Simulation summary

Nb3Si2 (space group P4/mbm) was studied in r2SCAN+rVV10, where its V/N equals 15.8 Å^3/atom. Within r²SCAN, Fe5Ga2Si (space group I4/mmm) is found to have a V/N of 12.2 Å^3/atom. LaTe3 (space group Cmcm) was studied in r²SCAN, where its V/N equals 33.3 Å^3/atom. Within r²SCAN, CuCoS4 (space group P21/c) is found to have a V/N of 15.0 Å^3/atom. Within r²SCAN, BaPd2S4 (space group P21/m) is found to have a V/N of 23.4 Å^3/atom. Within r2SCAN+rVV10, pseudobrookite MgTi2O5 is found to have a V/N of 11.3 Å^3/atom. As measured, MgTi2O5 (Cmcm) has a volume of 11.37 Å³/atom (diffraction). Within r²SCAN, TlNb4O5F (space group P4/mmm) is found to have a V/N of 13.4 Å^3/atom. Cu3HfTe4 (space group Pmc21) was studied in rev-vdW-DF2, where its V/N equals 24.5 Å^3/atom. Y3GaTe2 (space group C2/m) was studied in HSE, where its V/N equals 28.4 Å^3/atom. Within HSE, SrTi2O5 (space group Pmmn) is found to have a V/N of 13.9 Å^3/atom. As measured, SrTi2O5 (Cmm2) has a volume of 24.65 Å³/atom (diffraction). Na2InAlTe4 (space group I-4) was studied in HSE, where its V/N equals 36.4 Å^3/atom. Ga4SnSb2Te (space group I-4) was studied in r2SCAN+rVV10, where its V/N equals 29.0 Å^3/atom. Within r2SCANh, Sr4Ti5Si4O22 (space group C2/m) is found to have a V/N of 12.1 Å^3/atom. Experiment gives it a volume of 12.09 Å³/atom (diffraction). Within r2SCAN+rVV10, Rb2GeSe3 (space group C2/m) is found to have a V/N of 33.5 Å^3/atom. Measurements on it find a volume of 33.99 Å³/atom (diffraction). Within r2SCAN+rVV10, Sn2OF5 (space group C2/m) is found to have a V/N of 14.0 Å^3/atom. Experiment gives Sn2OF5 (C2/m) a volume of 14.19 Å³/atom (293 K, diffraction). Sc12Ni6Bi (space group Im-3) was studied in r²SCAN, where its V/N equals 19.5 Å^3/atom. SrAl3 (space group P63/mmc) was studied in r²SCAN, where its V/N equals 22.0 Å^3/atom. Within r²SCAN, Ag2InGaO4 (space group P-3m1) is found to have a V/N of 13.3 Å^3/atom. Y2BiO2 (space group I4/mmm) was studied in r2SCAN+rVV10, where its V/N equals 19.9 Å^3/atom. BaSrLaBiO6 (space group P-1) was studied in r2SCAN+rVV10, where its V/N equals 16.3 Å^3/atom. Within r²SCAN, PbDy2Te4 (space group P2/m) is found to have a V/N of 35.9 Å^3/atom. Within r2SCAN+rVV10, USe2Br2 (space group P-1) is found to have a V/N of 31.1 Å^3/atom. NiPdTe (space group Pnma) was studied in r2SCAN+rVV10, where its V/N equals 16.4 Å^3/atom. Within r²SCAN, Tm2Ir9B6 (space group P6/mmm) is found to have a V/N of 13.7 Å^3/atom.